[DFT (r2SCAN)] potassium tetrafluoromanganate(III) (KMnF4) (#14), (0 1 0) surface plane, 11.5 Å thick film: ionization potential = 5.68 eV
[DFT (PBEsol)] perovskite strontium tin oxide (0 0 1) (#62), 8.6 Å thick film: ionization potential = 5.97 eV [measured: SrSnO3 (Pnma): ionisation energy = 8.024 eV (film, 11 nm, in situ UPS)]
[DFT (PBEsol)] Ag2ZnSiO4 (1 0 0) (#82), 12.4 Å thick film: ionization potential = 6.30 eV
[DFT (PBEsol)] Ga4N3As (0 1 0) (#8), 8.4 Å thick film: ionization potential = 4.97 eV
[DFT (r2SCAN)] TaNbO5 (P21/m), (010) surface, 5.7 Å film: ionization potential = 6.44 eV
[hybrid DFT (HSE06)] W2Mo3S2Se8, sheet: ionization potential = 5.71 eV
[DFT-LDA] PbCl2, (001) film, about 9 Å thick, with Br for the outermost Cl: ionization potential = 6.52 eV
[BEEF-vdW] Ga2Si2O7 (0 1 0) (#14), 14.1 Å thick film: ionization potential = 8.05 eV